Computed values

Task: estimate the EAM (force field) result for Pd$_5$NiTi$_2$ (I4/mmm, tetragonal).
Answer: V/N 15.3 Å^3/atom

Q: What does EAM (force field) give for WTi$_4$ (I4/m, tetragonal) (remark: without LO-TO splitting)?
A: The highest Γ-point phonon frequency is 302 cm^-1.

Q: What does r²SCAN give for In$_2$PBi (P3m1, trigonal) (keeping the In$_2$PSb lattice)?
A: The average nearest-neighbor distance is 2.655 angstrom and the average distance from the Bi site to its 4 nearest neighbors is 2.809 angstrom.

Q: What does r²SCAN+SOC give for SnAu$_5$ (C2, monoclinic)?
A: The density of states within about 0.2 eV of the Fermi energy is 0.279 states/eV per atom.

Task: estimate the HSE03 result for MgSr$_4$Ba (P4/mmm, tetragonal).
Answer: theoretical electronic band gap 0.00 eV

Task: estimate the r²SCAN+D3(BJ) result for PbHfSe$_3$Te (P3m1, trigonal) (biaxially strained by +2.4% in the (0001) plane, cell otherwise fixed).
Answer: density of states within about 0.2 eV of the Fermi energy 0.164 states/eV per atom, E$_{strain}$ 11.07 meV atom⁻¹ and direction-averaged in-plane stress σ$_{ip}$ (positive for tension) 2.531 GPa

Task: estimate the MACE-MPA-0 (machine-learned potential) result for GaY$_5$N$_6$ (P2/m, monoclinic).
Answer: formation energy from the elements -1.37 eV per atom

Task: estimate the r²SCAN+rVV10 result for InPdLi$_2$ (F-43m, cubic).
Answer: density of states within about 0.2 eV of the Fermi energy 0.349 states/eV per atom and mean Fermi speed 9.433 10⁵ m/s

Task: estimate the r²SCAN result for KLa2FeO6 (R-3).
Answer: minimum optical phonon frequency ω$_{min}$ at the Γ point (imaginary modes negative) 123.1 cm^-1

Q: What does HSE give for ZrBaN$_2$ (I-42d, tetragonal)?
A: The theoretical electronic band gap is 3.16 eV.
As measured, ZrBaN2 (P4/nmm) has a band gap of 1.97 eV (polycrystal, optical absorption edge).

Task: estimate the BEEF-vdW result for CoFe$_2$Ge (F-43m, cubic).
Answer: magnetic moment per atom 1.29 μB/atom
Experimentally, it has a saturation moment per atom of 1.25 μB (polycrystal, 5 K, SQUID magnetometry at 5 T).

Task: estimate the HSE result for Sn$_2$Si$_2$CGe$_3$ (Amm2, orthorhombic) (uniaxial ε_[001] = -4.5%, ε$_⊥$ = 0) (remark: without LO-TO splitting).
Answer: highest Γ-point phonon frequency 571 cm^-1

Q: What does r²SCAN give for NiAs-type IrSn (P63/mmc)?
A: The minimum optical phonon frequency ω$_{min}$ at the Γ point (imaginary modes negative) is 102.2 cm^-1.

Task: estimate the GGA-PBEsol result for PdC$_2$ (Pa-3, cubic).
Answer: compression modulus 213 GPa

Task: estimate the GGA-PBEsol result for MoPbF$_6$ (R-3, rhombohedral) (remark: doubtful).
Answer: lattice parameter a 5.863 angstrom and lattice parameter c 15.29 angstrom

Task: estimate the r²SCAN result for ordered Mg$_{0.2}$Hg$_{0.6}$Zn$_{0.2}$Te (R3m, rhombohedral) (under uniaxial strain of +1.2% in the [11-20] direction).
Answer: minimum optical phonon frequency ω$_{min}$ at the Γ point (imaginary modes negative) 16.54 cm^-1